Simulation summary

We ran r²SCAN+rVV10, from the elastic constants on AgBiSe3Sn (C2/m, No. 12) and found that its longitudinal sound speed of a polycrystal is 3.36 km/s, its shear sound speed of a polycrystal is 1.59 km/s and its Debye temperature from the elastic constants is 179 K.

We ran r²SCAN, from the elastic constants on Be3Eu4F2Ge3 (R3m, No. 160) and found that its longitudinal sound speed of a polycrystal is 4.61 km/s, its shear sound speed of a polycrystal is 2.87 km/s and its Debye temperature from the elastic constants is 351 K.

We ran PBEsol, from the elastic constants on LaAcF6 (P21/m) and found that its longitudinal sound speed of a polycrystal is 4.52 km/s, its shear sound speed of a polycrystal is 2.38 km/s and its Debye temperature from the elastic constants is 319 K.

When BiKPb (P6_3mc, No. 186) is calculated with r²SCAN+rVV10, from the elastic constants, the longitudinal sound speed of a polycrystal is 2.36 km/s, the shear sound speed of a polycrystal is 1.33 km/s and the Debye temperature from the elastic constants is 129 K.

When Pt2Si2Y (P4/nmm, No. 129) is calculated with r²SCAN, from the elastic constants, the longitudinal sound speed of a polycrystal is 4.61 km/s, the shear sound speed of a polycrystal is 1.97 km/s and the Debye temperature from the elastic constants is 253 K.

We ran r²SCAN, from the elastic constants on N2ScZr (P4/mmm, No. 123) and found that its longitudinal sound speed of a polycrystal is 9.09 km/s, its shear sound speed of a polycrystal is 5.55 km/s and its Debye temperature from the elastic constants is 803 K.

When RbFeO(SO4) (P21) is calculated with r²SCAN, from the elastic constants, the longitudinal sound speed of a polycrystal is 3.58 km/s, the shear sound speed of a polycrystal is 2.06 km/s and the Debye temperature from the elastic constants is 261 K.

We ran r²SCAN+rVV10, from the elastic constants on Cs2BiIO6 (Fm-3m) and found that its longitudinal sound speed of a polycrystal is 5.05 km/s, its shear sound speed of a polycrystal is 2.76 km/s and its Debye temperature from the elastic constants is 365 K.

We ran r²SCAN, from the elastic constants on Zn2TcO4 (Imm2) and found that its longitudinal sound speed of a polycrystal is 6.25 km/s, its shear sound speed of a polycrystal is 3.07 km/s and its Debye temperature from the elastic constants is 460 K.

We ran r²SCAN, from the elastic constants on NaAl(CO3)2 (R-3) and found that its longitudinal sound speed of a polycrystal is 7.17 km/s, its shear sound speed of a polycrystal is 4.22 km/s and its Debye temperature from the elastic constants is 603 K.

When Al2CrFeO6 (R3, No. 146) is calculated with r²SCAN+U, from the elastic constants, the longitudinal sound speed of a polycrystal is 9.37 km/s, the shear sound speed of a polycrystal is 5.27 km/s and the Debye temperature from the elastic constants is 832 K.

We ran r²SCAN, from the elastic constants on CuTe2Y (P3m1, No. 156) and found that its longitudinal sound speed of a polycrystal is 3.86 km/s, its shear sound speed of a polycrystal is 2.10 km/s and its Debye temperature from the elastic constants is 227 K.

We ran r²SCAN, from the elastic constants on CS2U3 (P-3m1, No. 164) and found that its longitudinal sound speed of a polycrystal is 4.14 km/s, its shear sound speed of a polycrystal is 2.34 km/s and its Debye temperature from the elastic constants is 283 K.

When CaAl2Si2-type BaMg2As2 (P-3m1) is calculated with r²SCAN+rVV10, from the elastic constants, the longitudinal sound speed of a polycrystal is 4.91 km/s, the shear sound speed of a polycrystal is 3.00 km/s and the Debye temperature from the elastic constants is 328 K.

We ran r²SCAN, from the elastic constants on Mg3Sn (Pm-3m, No. 221) and found that its longitudinal sound speed of a polycrystal is 4.89 km/s, its shear sound speed of a polycrystal is 2.81 km/s and its Debye temperature from the elastic constants is 330 K.

We ran PBEsol, from the elastic constants on NiS2Ti (P3m1, No. 156) and found that its longitudinal sound speed of a polycrystal is 6.82 km/s, its shear sound speed of a polycrystal is 3.60 km/s and its Debye temperature from the elastic constants is 483 K.

We ran r²SCAN, from the elastic constants on CaSnSr (Pnma, No. 62) and found that its longitudinal sound speed of a polycrystal is 3.96 km/s, its shear sound speed of a polycrystal is 2.36 km/s and its Debye temperature from the elastic constants is 237 K.

When TlSe-type thallium indium disulfide is calculated with r²SCAN, from the elastic constants, the longitudinal sound speed of a polycrystal is 2.73 km/s, the shear sound speed of a polycrystal is 1.46 km/s and the Debye temperature from the elastic constants is 158 K.

When NaO3Os (Pnma) is measured, the Debye temperature is 462.4 K (powder, calorimetric, relaxation calorimetry). We ran r²SCAN, from the elastic constants on NaO3Os (R-3c, No. 167) and found that its longitudinal sound speed of a polycrystal is 6.14 km/s, its shear sound speed of a polycrystal is 3.31 km/s and its Debye temperature from the elastic constants is 491 K.

We ran r²SCAN, from the elastic constants on xenotime yttrium phosphate and found that its longitudinal sound speed of a polycrystal is 7.46 km/s, its shear sound speed of a polycrystal is 3.92 km/s and its Debye temperature from the elastic constants is 555 K.

When PaTiU (P6_3/mmc, No. 194) is calculated with PBE, from the elastic constants, the longitudinal sound speed of a polycrystal is 4.10 km/s, the shear sound speed of a polycrystal is 2.56 km/s and the Debye temperature from the elastic constants is 307 K.

We ran r²SCAN, from the elastic constants on half-Heusler TiNiGe (F-43m) and found that its longitudinal sound speed of a polycrystal is 6.52 km/s, its shear sound speed of a polycrystal is 3.75 km/s and its Debye temperature from the elastic constants is 504 K.

When Cu2KNaO4 (Pmmn, No. 59) is calculated with r²SCAN+rVV10, from the elastic constants, the longitudinal sound speed of a polycrystal is 4.61 km/s, the shear sound speed of a polycrystal is 2.42 km/s and the Debye temperature from the elastic constants is 261 K.

In the lab, Y2O3 (Ia-3) shows a longitudinal speed of sound of 6.876 km/s (polycrystal, 99.99% dense, ultrasonic pulse-echo) and a Debye temperature of 451 K. In the lab, Y2O3 (cubic, Ia-3) shows a transverse speed of sound of 3.609 km/s (polycrystal, 298 K, resonance). When monoclinic yttrium oxide is calculated with r²SCAN, from the elastic constants, the longitudinal sound speed of a polycrystal is 6.73 km/s, the shear sound speed of a polycrystal is 3.57 km/s and the Debye temperature from the elastic constants is 490 K.